DFT results

formula  symmetry  case  theory  remark  result  experimental value
GaNbTe4  P2/m  -  GGA-PBEsol  -  density of states within about 0.2 eV of the Fermi level 0.538 states/eV per atom  -
ordered Zr0.5Ti0.5Se2  P-4m2  P = 0.5 GPa  GGA-PBEsol  -  volume 21.9 Å³ per atom  Zr0.5Ti0.5Se2 (P2/m) at ambient pressure: volume 23.13 Å³/atom (diffraction)
CoPtIr2Si4  Pm  -  TPSS  -  volume 13.8 Å³ per atom  -
ordered Ge0.25Si0.75O2  P-4  -  MACE-MPA-0 (machine-learned potential)  -  energy of formation -2.68 eV per atom  -
NbHfO4  Cmmm  -  GGA-PBE  doubtful  energy of formation -2.91 eV per atom  -
In2Al5AsSb4P2  Cm  +1% uniaxial strain parallel to [100]  MACE-MPA-0 (machine-learned potential)  -  energy relative to the unstrained cell 0.417 meV/atom; uniaxial stress, positive in tension 0.496 GPa  -
BeSnAs2  R3m  -  PET-MAD-S 1.6 (machine-learned potential)  -  shear modulus (Hill average) 40.00 GPa; Young's modulus (Hill average) 98.71 GPa; elastic constant C11 122.4 GPa; elastic constant C12 32.92 GPa; elastic constant C13 28.80 GPa; elastic constant C33 130.3 GPa  -
Pt2Ru3  I4/mmm  +1.6% biaxial strain in the (001) plane  GGA-PBE  -  lattice constant a 2.763 Å; lattice constant c 19.31 Å; density 15.62 g/cm³; mean distance to the nearest neighbour 2.710 Å; shortest distance from Pt to its first shell of neighbours 2.744 Å; longest distance from Pt to its first shell of neighbours 2.874 Å  -
FeNiO2  P4/mmm  -  GGA-PBEsol  -  energy of formation -0.72 eV per atom  -
CsSrF3  Pm-3m  -  PET-MAD-S 1.6 (machine-learned potential)  -  shear modulus (Hill average) 21.92 GPa; Young's modulus (Hill average) 56.35 GPa; elastic constant C11 99.31 GPa; elastic constant C12 16.06 GPa; elastic constant C44 13.84 GPa; Poisson's ratio (Hill average) 0.286  -
FeTaS4  Cmmm  -  MACE-MPA-0 (machine-learned potential)  -  volume 17.8 Å³ per atom  -
Co3NiSiGe  Pm  +4.5% biaxial strain in the (010) plane, other dimensions held  GGA-PBE  -  net moment 0.33 μB per atom  -
WTaS2Se2  Pm  -  PBE+D3(BJ)  -  energy of formation -0.86 eV per atom  -
Rb3Au3Sb2  R-3m  -1.5% uniaxial strain parallel to [0001]  PBEsol+D3(BJ)  -  volume 28.6 Å³ per atom  unstrained Rb3Au3Sb2 (R-3m): volume 32.49 Å³/atom (diffraction)
Ca2PdHgO4  P4/mmm  -  GGA-PBE  -  computed band gap 0.00 eV  -
LiIn3  Pm-3m  -  r²SCAN+D3(BJ)  doubtful  mean Fermi velocity 11.98 10⁵ m/s  -
corundum V2O3  -  under +1.5% shear between [11-20] and [1-100]  GGA-PBE  doubtful  density of states within about 0.2 eV of the Fermi level 0.262 states/eV per atom; spin polarisation near the Fermi level 33.98 %  -
CdMnSeTe  R3m  +1% uniaxial strain parallel to [0001]  GGA-PBEsol  not the ground state; doubtful  mean electron mass 0.72 electron masses  -
InAl5  P2/m  -1.2% uniaxial strain parallel to [001]  GGA-PBE  -  lattice constant a 5.153 Å; lattice constant b 2.981 Å; lattice constant c 7.117 Å; density 3.793 g/cm³; mean distance to the nearest neighbour 2.851 Å; shortest distance from In to its first shell of neighbours 2.977 Å  -
zinc-blende InP  F-43m  -2% uniaxial strain along [111]  RPBE  -  mean electron mass 0.04 electron masses  unstrained InP (F-43m): electron mass 0.079 m_e (298 K, density-of-states)
barium monoferrite (BaFe2S4)  I4/m  -1% uniaxial strain along [100]  CHGNet 0.3.0 (machine-learned potential)  -  volume 21.0 Å³ per atom  -
RuCo2NiSi8  P2/m  -3.6% (100) biaxial strain  WC  -  density of states within about 0.4 eV of the Fermi level 0.354 states/eV per atom  -
PbHgSe2  R3m  -  PBE+D3  -  bulk modulus 25 GPa  -
Si3C2Ge  I-4m2  +1.6% uniaxial strain along [110], other dimensions held  GGA-PBEsol  -  density of states within about 0.2 eV of the Fermi level 0.201 states/eV per atom  -
Sr2SnTiO6  Fm-3m  +2.4% uniaxial strain parallel to [110]  GGA-PBEsol  -  volume 12.7 Å³ per atom  -
SrBrI  -  2D sheet  r²SCAN  doubtful  ionization potential 7.36 eV  -
TaW6  Fmmm  -  PET-OMAD-S (machine-learned potential)  -  lowest optical phonon at the zone centre (negative if imaginary) 48.81 cm⁻¹  -
LiMnPO4  R-3  -  MACE-MPA-0 (machine-learned potential)  not the ground state  energy relative to the Pnma structure 78.54 meV/atom  -
ordered CuIn0.5Al0.5O2  P-3m1  under uniaxial strain of +3.6% in the [1-100] direction, other dimensions fixed  GGA-PBE  -  mean distance to the nearest neighbour 1.925 Å; shortest distance from O to its first shell of neighbours 1.869 Å; longest distance from O to its first shell of neighbours 2.093 Å  -
tetragonal perovskite SrSnO3  -  -  rigid-ion Morse (force field)  -  volume 13.4 Å³ per atom  SrSnO3 (Pnma): volume 13.13 Å³/atom (diffraction)
In2PN  P3m1  -  MACE-MPA-0 (machine-learned potential)  -  volume 20.6 Å³ per atom  -
Hf2S3Se  P3m1  -1.5% biaxial strain in the (0001) plane  PBE+D3(BJ)  -  computed band gap 0.24 eV  -